When the HgCdTe₂(112̄0) surface (R3m) (6.9 Å film) is calculated with WC, the E_vac − E_VBM is 5.02 eV.
When a neutral As vacancy (site 4 of 4) in Ga5PAs4 (Cm) (30-atom cell) is calculated with r²SCAN, the mean outward displacement of first-shell atoms from the defect site is -0.204 Å and the displacement d_max of the most displaced host atom is 0.596 Å.
When Mg6ZnO7 (C2/m) is calculated with HSE06, the calculated largest energy gap near the Fermi level is 5.641 eV and the calculated energy gap between occupied and unoccupied states is 5.641 eV.
We ran r²SCAN on the WNb₂TaO₈(010) surface (Cmm2) (3.5 Å film) (remark: doubtful: it includes the strain energy of another functional's geometry) and found that its surface energy per unit area is 1.44 J m⁻².
We ran PBE+D3(BJ) on the (100) surface of Hg2ZnSeTe2 (Imm2) (4.4 Å film) and found that its electron affinity χ is 3.80 eV.
When the (11-20) surface of Al3PAs2 (P3m1) (7.9 Å film) is calculated with GGA-PBE, the E_vac − E_VBM is 5.48 eV.
We ran GGA-PBE on the VTiO₄(100) surface (I4̄m2) (5.6 Å film) and found that its surface energy per unit area is 0.48 J m⁻².
We ran GGA-PBEsol on the SnCdLa₂O₆(001) surface (P2₁/c) (9.0 Å film) and found that its E_vac − E_VBM is 5.57 eV.
When Ta₄As₃P (C2) is calculated with GGA-PBE, the polycrystalline transverse sound velocity is 2.977 km/s and the Debye temperature (elastic) is 381.9 K.
When a neutral Pb-on-I antisite (8-fold site) in PbLi₄Se₂I₂ (P4/mmm) (36-atom cell) is calculated with GGA-PBE, the mean outward displacement of first-shell atoms from the defect site is 0.055 Å and the displacement d_max of the most displaced host atom is 0.057 Å.
We ran PBE+D3(BJ) on Se₅S₄ (P1) (remark: doubtful) and found that its mh* (harmonic average over directions) is 0.390 m0.
We ran GGA-PBE on MgZn3O4 (Amm2) and found that its volume is 12.8 A^3/atom.
We ran GGA-PBE on a neutral Rh vacancy in Pt₂Rh (P3̄m1) (under +1.5% of biaxial strain in the (0001) plane ({111} on the underlying cubic axes), 27-atom cell) and found that its mean outward displacement of first-shell atoms from the defect site is -0.049 Å and its displacement d_max of the most displaced host atom is 0.058 Å.
We ran GGA-PBE on the Sn₈AuPd(010) surface (C222) (17.4 Å film) and found that its electron work function is 4.10 eV.
When Sc-site W (site 2 of 2) in InCdSc₆ (P6̄m2) (1 in 18) is calculated with r²SCAN, the substitution energy E_sub is 1.14 eV.
We ran GGA-PBEsol on the CdPbTe₂(101̄0) surface (R3̄m) (6.5 Å film) and found that its E_vac − E_VBM is 4.75 eV.
When the Al₄TaTi(100) surface (P2/m) (6.0 Å film) is calculated with LDA, the density of states N(E) averaged over approximately EF ± 0.2 eV is 0.579 states/eV per atom.
When CsGeBrCl₂ (Cm) is calculated with r²SCAN, the density is 3.520 g/cc, the average nearest-neighbor distance is 2.705 Å, the length of lattice vector a is 7.769 Å, the lattice constant b is 7.703 Å, the length of lattice vector c is 5.619 Å and the angle between the a and c axes of the conventional cell is 91.05 °.
Measurements on MoSeS (Janus 1H monolayer, P3m1) find an optical gap of 1.75 eV (monolayer, 77 K, photoluminescence). When a neutral H interstitial in MoSeS (molybdenum sulfide selenide) (P3̄m1) (under +3.6% of biaxial strain in the (0001) plane (on the ordered crystal's own axes), 24-atom cell) is calculated with MS2, the calculated largest energy gap near the Fermi level is 0.311 eV and the calculated energy gap between occupied and unoccupied states is 0.000 eV.
We ran r²SCAN on K2Na2H4SeS3 (Cm) and found that its mh* (harmonic average over directions) is 0.959 m0 and its mixing energy relative to KNaH₂S₂ and KNaH₂Se₂ in the Pm structure is -1.068 meV per atom.
When the Al₂NiRu(110) surface (P4/mmm) (8.4 Å film) is calculated with GGA-PBEsol, the electron work function is 4.87 eV.
We ran r²SCAN+D3(BJ) on a nanosheet of ZrYCl₂ (R3m) (1 layer) and found that its density of states N(E) averaged over approximately EF ± 0.2 eV is 0.780 states/eV per atom.
When the perovskite cadmium metastannate(001) surface (5.6 Å film) is calculated with SevenNet-0 (machine-learned potential), the surface energy per unit area is 0.96 J m⁻².
We ran GGA-PBEsol on the ZnCdO₂(110) surface (P4/mmm) (6.8 Å film) and found that its density of states N(E) averaged over approximately EF ± 0.2 eV is 0.055 states/eV per atom.